formula; space group; experiment; theory; cell volume per atom [Å³ per atom]
cesium-I; -; volume 111.66 Å³/atom (78 K, diffraction); PET-OMAD-S (machine-learned potential); 105
NaCuO; I4/mmm; volume 15.27 Å³/atom (diffraction); PBEsol; 15